Task: estimate the PBEsol result for Fe3Pt4Ni5 in Amm2 (+3% biaxial strain in the (010) plane).
Answer: near-E_F spin polarization -50.46 %, largest local magnetic moment (spin contribution) 3.044 μ_B, energy difference ΔE with respect to the unstrained lattice 25.62 meV per atom and half-trace of the in-plane stress tensor (compression negative) 11.01 GPa

Task: estimate the rSCAN result for InTi3N4 in Pm-3m.
Answer: near-Fermi-level density of states (DOS, window half-width ≈ 0.2 eV) 0.479 states/eV per atom

Q: What does PBE+D3(BJ) give for MoZrS4 in P-6m2 (uniaxial [11-20] strain of +0.75%)?
A: The unit cell dimension c is 12.01 angstrom, the ρ_calc is 4.505 g cm⁻³, the average nearest-neighbor distance is 2.483 angstrom, the shortest Zr–neighbor distance in the first coordination shell is 2.525 angstrom, the distance from Zr to its farthest first-shell neighbor is 2.527 angstrom and the mean transverse normal strain is -0.199 %.

Task: estimate the PBEsol result for a sheet of HfSSe (+0.8% uniaxial strain along a shortest lattice vector) (remark: without LO-TO splitting).
Answer: top zone-centre optical mode 308 cm-1

Task: estimate the PBE result for SnC3O8 in P3m1.
Answer: direction-averaged hole mass m_h (harmonic mean) 1.593 m0

Task: estimate the PBE result for cubic perovskite TiSrO3.
Answer: average volume per atom 12.3 Å³ per atom
In experiments on it, the volume is 11.91 Å³/atom (diffraction).

Task: estimate the PBE result for LuCrO3 in R-3 (on the lattice of LaCrO3).
Answer: largest local magnetic moment (spin contribution) 2.714 μ_B
Experiment gives unstrained LuCrO3 (orthorhombic perovskite, Pnma) an ordered moment of 2.5 μB (for Cr, neutron diffraction).

Task: estimate the PBEsol result for CuTi in P3m1.
Answer: lattice parameter along the a axis 2.694 angstrom, unit cell dimension c 22.16 angstrom, ρ_calc 6.643 g cm⁻³, average nearest-neighbor distance 2.619 angstrom and shortest Cu–X distance (X any atom) 2.500 angstrom
Experimentally, CuTi (amorphous) has a density of 6.25 g/cm³.

Task: estimate the PET-OMAD-S (machine-learned potential) result for Sn2Au7Rb4 in R-3m ((11-20) plane strained biaxially by +1.5%).
Answer: average volume per atom 30.0 Å³ per atom
Measurements on unstrained Sn2Au7Rb4 (R-3m) find a volume of 29.88 Å³/atom (diffraction).

Q: What does PET-MAD-S 1.6 (machine-learned potential) give for NbW2Ta in Pmmm?
A: The lowest q = 0 optical phonon frequency ν_opt (minus sign if imaginary) is 126.6 cm-1.

Q: What does PET-OMAD-S (machine-learned potential) give for W2ZnCaO8 in P2?
A: The average volume per atom is 11.9 Å³ per atom.

Q: What does PBE give for SnGe3Se4 in P-1?
A: The direction-averaged hole mass m_h (harmonic mean) is 0.332 m0.

Task: estimate the vdW-DF-cx result for CsGeFI2 in Pm.
Answer: direction-averaged hole mass m_h (harmonic mean) 0.238 m0

Q: What does PBE give for Ge3Si3N8 in P-6 (uniaxial [0001] strain of +2%)?
A: The average volume per atom is 11.9 Å³ per atom.

Task: estimate the HSE06 result for CuSO4 in F-43m.
Answer: magnetic moment per atom 0.17 μB/atom

Task: estimate the PBE result for IrCo3 in Pmm2 ((001) plane strained biaxially by +2%).
Answer: average volume per atom 12.2 Å³ per atom

Task: estimate the RPBE result for rock-salt CsCl in Fm-3m (uniaxial [110] strain of +2%).
Answer: static ε_r 8.1
In experiments on unstrained CsCl (Pm-3m), the static permittivity is 7.2.

Task: estimate the PET-OMAD-S (machine-learned potential) result for SnO2 in R32 (remark: without LO-TO splitting).
Answer: top zone-centre optical mode 841 cm-1
As measured, SnO2 (rutile, P42/mnm) has a highest zone-centre phonon of 782 cm⁻¹ (single crystal, B2g).

Q: What does PBE give for Pb2HfBa3O9 in P4/mmm?
A: The average volume per atom is 15.8 Å³ per atom.

Task: estimate the r2SCAN result for Al4CdZnO8 in F-43m.
Answer: ρ_calc 4.905 g cm⁻³, average nearest-neighbor distance 1.936 angstrom, lattice parameter along the a axis 8.243 angstrom and average nearest-neighbor distance at the 6-coordinate Al site 1.928 angstrom

Task: estimate the PBEsol result for ZnGeSi2N4 in I-4 (at 1.5 gigapascals).
Answer: volumetric change -0.835 %

Q: What does PBEsol give for TaScCa2O6 in P4/mmm?
A: The ρ_calc is 5.212 g cm⁻³, the average nearest-neighbor distance is 2.102 angstrom, the lattice parameter along the a axis is 3.987 angstrom, the unit cell dimension c is 8.060 angstrom and the average nearest-neighbor distance at the 12-coordinate Ca site is 2.846 angstrom.

Q: What does LDA give for NbC in P-6m2 (at the lattice parameters of NbN)?
A: The near-Fermi-level density of states (DOS, window half-width ≈ 0.2 eV) is 0.688 states/eV per atom and the average electron speed at the Fermi level is 4.270 10⁵ m/s.

Task: estimate the Stillinger-Weber (force field) result for Zn4S3Te in P3m1.
Answer: Hill-averaged shear modulus G_H 35.87 GPa, Hill Young's modulus E_H 96.79 GPa, C11 188.2 GPa, C12 96.95 GPa, C13 71.56 GPa and C33 131.6 GPa

Q: What does LDA give for PbHfSr2O6 in P4/mmm (remark: doubtful: it includes the strain energy of another functional's geometry)?
A: The ΔH_f is -2.83 eV/atom.

Task: estimate the PBE result for InScN2 in R-3m ((0001) plane strained biaxially by -1.2%).
Answer: energy difference ΔE with respect to the unstrained lattice 4.952 meV per atom and half-trace of the in-plane stress tensor (compression negative) -5.244 GPa

Q: What does LDA give for AlInTe3 in P63/mmc?
A: The ρ_calc is 5.745 g cm⁻³, the average nearest-neighbor distance is 2.759 angstrom, the lattice parameter along the a axis is 4.499 angstrom, the unit cell dimension c is 17.30 angstrom and the mean first-shell distance at the Te site is 2.861 angstrom.

Q: What does PBE give for ZnSiO3 in C2/m?
A: The Hill-averaged shear modulus G_H is 59.74 GPa, the Hill Young's modulus E_H is 159.9 GPa, the ν_VRH is 0.338, the longitudinal sound velocity v_l (polycrystalline) is 7.144 km/s and the speed of sound (shear waves, polycrystal) is 3.531 km/s.

Q: What does LDA give for Ti4PbC3Ge2 in R3m (at 6 gigapascals)?
A: The average volume per atom is 15.6 Å³ per atom.

Q: What does PET-OMat-S (machine-learned potential) give for Mg4SSeTe2 in Cm?
A: The ΔH_f is -1.06 eV/atom.

Task: estimate the PBEsol result for SnSiO4 in Cmmm (-1% biaxial strain in the (001) plane).
Answer: energy difference ΔE with respect to the unstrained lattice 2.836 meV per atom and half-trace of the in-plane stress tensor (compression negative) -4.342 GPa

Task: estimate the r2SCAN result for InAuCs2Br6 in I4/mmm.
Answer: calculated minimum direct band gap 1.703 eV